Computed values

HSE06 gives Ga₃B₅N₆P₂ in P3m1, No. 156 a computed band gap of 0.37 eV.

PBEsol gives Fe₂Co₂Ni in R3m, No. 160 a spin polarisation near the Fermi level of -37.82 % and a largest spin moment on one atom of 2.404 μB.

PBE gives KScHf2O6 in Amm2 (remark: doubtful) a mean electron effective mass of 2.11 m_e.

MACE-MPA-0 (machine-learned potential) gives Mn6PbGeC2 in P4/mmm a shear modulus (Hill average) of 65.25 GPa, a Young's modulus (Hill average) of 165.2 GPa, an elastic constant C11 of 223.8 GPa, an elastic constant C12 of 64.84 GPa, an elastic constant C13 of 64.49 GPa and an elastic constant C33 of 223.8 GPa.

GFN1-xTB (tight binding) predicts that wurtzite gallium arsenide has an elastic constant C44 of 20.32 GPa, a Poisson's ratio (Hill average) of 0.279, a Vickers hardness (empirical estimate) of 4.146 GPa, a longitudinal speed of sound in a polycrystal of 4.240 km/s, a transverse speed of sound in a polycrystal of 2.346 km/s and an elastic Debye temperature of 269.5 K. In the lab, GaAs (F-43m) shows a Poisson's ratio of 0.24, a Knoop hardness of 7.5 GPa and a transverse speed of sound of 3.35 km/s (300 K). In the lab, GaAs (cubic, F-43m) shows a longitudinal speed of sound of 5.2 km/s. In the lab, GaAs (zincblende, F-43m) shows a Debye temperature of 344 K (300 K).

LDA predicts that Be2Si in Fm-3m (-1% biaxial strain in the (001) plane) has a volume of 11.7 Å³/atom.

SCAN gives ordered PdNiGe₀.₅Si₁.₅ in Pm, No. 6 (remark: doubtful: it includes the strain energy of another functional's geometry) a formation energy of -0.50 eV/atom.

PET-OMat-S (machine-learned potential) gives CaBe2Ge2-type SrPt₂As₂ a formation energy of -0.76 eV/atom.

GFN1-xTB (tight binding) gives ordered WS₁.₅Se₀.₅ in Cm, No. 8 (-1.5% uniaxial strain parallel to [010]) a volume of 17.1 Å³/atom.

PBE predicts that a sheet of GeS (+1.5% uniaxial strain along a shortest lattice vector) has an energy relative to the unstrained cell of 0.468 meV/atom and a uniaxial stress, positive in tension of 0.229 N/m.

PBE+U gives GdPt₄Ge₁₂ in Im-3, No. 204 a net magnetic moment of 0.42 μB/atom.

PBEsol gives Y₅LuTa₂O₁₄ in C2/m, No. 12 (remark: doubtful) a mean electron effective mass of 1.97 m_e.

CHGNet 0.3.0 (machine-learned potential) predicts that In₆WO₁₂ in R-3, No. 148 (+2% uniaxial strain parallel to [11-20]) has a volume of 12.9 Å³/atom. In experiments on unstrained In6WO12 (R-3), the volume is 12.19 Å³/atom (diffraction).

LDA predicts that ordered Zn₃P₀.₅As₁.₅ in R-3m, No. 166 has a volume of 18.6 Å³/atom.

LDA gives Hf2TiC3 in I4/mmm a density of states within about 0.2 eV of the Fermi level of 0.142 states/eV per atom.

MACE-MPA-0 (machine-learned potential) gives LaNi₂Zn in P6₃/mmc, No. 194 a formation energy of -0.34 eV/atom.

PBE gives ZrS₂O₆ in Pa-3, No. 205 a hole mass (harmonic mean over directions) of 2.357 m_e.

PBEsol predicts that RhAg₂Cu₂Al₅ in Cm, No. 8 (+4.5% shear, axes [001] and [010]) has a density of states within about 0.2 eV of the Fermi level of 0.259 states/eV per atom.

LDA predicts that NiCu₃ in Pm-3m, No. 221 (in the PtCu₃ lattice) (remark: doubtful) has a density of states within about 0.2 eV of the Fermi level of 0.582 states/eV per atom.

PBEsol gives Sr2HfSnO6 in P4/mmm (at 5 GPa) a lattice constant a of 4.052 Å, a lattice constant c of 8.048 Å, a density of 7.144 g/cm³ and a mean distance to the nearest neighbour of 2.181 Å.

PBE gives WC-type niobium nitride (-0.5% uniaxial strain parallel to [0001]) a volume of 11.1 Å³/atom. Measurements on unstrained NbN (P-6m2) find a volume of 10.44 Å³/atom (diffraction).

LDA predicts that TiSiC₂ in P3m1, No. 156 has a mean electron effective mass of 0.86 m_e.

SCAN gives C15 LuFe₂ (ferromagnetic order) (remark: doubtful: it includes the strain energy of another functional's geometry) a formation energy of -0.11 eV/atom.

PBE gives Si₇C₃ in R3m, No. 160 a lattice constant a of 3.256 Å, a lattice constant c of 44.09 Å, a density of 2.863 g/cm³, a mean distance to the nearest neighbour of 1.988 Å, a shortest distance from C to its first shell of neighbours of 1.895 Å and a longest distance from C to its first shell of neighbours of 1.972 Å.

r²SCAN+D3(BJ)-ATM gives ordered Ge₀.₅Si₀.₅O₂ in P-42₁m, No. 113 a volume of 8.5 Å³/atom.

MACE-MPA-0 (machine-learned potential) predicts that In3PAsSb in Cm (-3.6% biaxial strain in the (001) plane) has an energy relative to the unstrained cell of 17.14 meV/atom and a mean in-plane stress, positive in tension of -2.536 GPa.

r²SCAN gives Bi₂RuCoO₆ in P4/mmm, No. 123 a computed band gap of 0.00 eV.

PBEsol predicts that CuNi in P4/mmm, No. 123 has a volume of 10.8 Å³/atom.

PET-MAD-S 1.6 (machine-learned potential) gives ordered GaSb₀.₅As₀.₂₅P₀.₂₅ in P-42m, No. 111 (remark: without LO-TO splitting) a highest zone-center phonon frequency of 313 cm-1.

PBE predicts that Mn₃Ni₉Ga₄ in P4/mmm, No. 123 (biaxially strained by +0.8% in the (001) plane) has a lattice constant a of 5.414 Å, a lattice constant c of 6.607 Å, a density of 8.334 g/cm³, a mean distance to the nearest neighbour of 2.516 Å, a shortest distance from Ga to its first shell of neighbours of 2.515 Å and a longest distance from Ga to its first shell of neighbours of 2.707 Å.

r²SCAN predicts that AlBNSb in Cm, No. 8 (under uniaxial strain of -2.25% in the [010] direction, other dimensions fixed) has a mean distance to the nearest neighbour of 1.855 Å, a shortest distance from Sb to its first shell of neighbours of 2.228 Å and a longest distance from Sb to its first shell of neighbours of 2.248 Å.

r²SCAN gives ordered In₀.₇₅Al₀.₂₅N in Pm, No. 6 (+1% uniaxial strain parallel to [100]) a longest distance from In to its first shell of neighbours of 2.226 Å and a mean transverse strain of -0.255 %.